Computed values

At the BEEF-vdW level, cubic NbC shows a volume of 11.3 Å³ per atom. Measurements on it find a volume of 11.16 Å³/atom (diffraction).